Task: estimate the DFT (r2SCAN) result for tetragonal Fe<sub>5</sub>SiB<sub>2</sub> (I4/mcm).
Answer: net magnetic moment 1.4 μB/atom
In the lab, it shows a saturation moment per atom of 1.169 μB (tetragonal Cr5B3-type, powder, 10 K, M(H) magnetisation).

Q: What does r²SCAN+U give for orthorhombic ZnAlCrO<sub>4</sub> (Imma)?
A: The net magnetic moment is 0.0 μB/atom.